DFT results

Formula; Theory; Density of states within about 0.2 eV of the Fermi level [states/eV per atom]; Mean Fermi velocity [10⁵ m/s]; Drude plasma energy (mean over directions) [eV]; Resistivity times mean free path, ρλ (mean over directions) [10⁻¹⁶ Ω m²]; experiment
body-centered cubic metallic lithium; PBEsol; 0.480; 8.381; 6.711; 9.441; plasma energy = 6.4 eV (by fitting optical data)